Computed values

r2SCAN+rVV10 run on 2H-NbSe₂ finished: field gradient Vzz (Nb) = -7.69 ×10²¹ V/m², field gradient's asymmetry (Nb) = 0.00, quadrupole coupling size (Nb) = 59.5 MHz, highest NQR line (Nb) = 9.91 MHz, field gradient Vzz (Se) = -5.90 ×10²¹ V/m², field gradient's asymmetry (Se) = 0.00; vs measured: quadrupole coupling = 62 MHz (for Nb, roughly, for ⁹³Nb, above the charge-density-wave transition, by nuclear magnetic resonance)
r²SCAN run on InScY₂C (space group P4/mmm, no. 123) finished: absorption of a small sphere in water (400 to 700 nm) = 13 μm²/μm³, absorption of a small sphere in water (700 to 1350 nm) = 4.2 μm²/μm³
r²SCAN run on GaZnTi₄N₂ (space group P6̄m2, no. 187) finished: field gradient Vzz (Zn) = -9.53 ×10²¹ V/m², field gradient's asymmetry (Zn) = 0.00, quadrupole coupling size (Zn) = 28.1 MHz, highest NQR line (Zn) = 8.44 MHz, field gradient Vzz (Ga) = -14.9 ×10²¹ V/m², field gradient's asymmetry (Ga) = 0.00
r²SCAN run on Ca₂SrBa₉ (space group P4/mmm, no. 123) finished: nearest neighbours (Ba–Ba) = 4.30 Å, nearest neighbours (Ba–Ca) = 4.30 Å, nearest neighbours (Ba–Sr) = 4.37 Å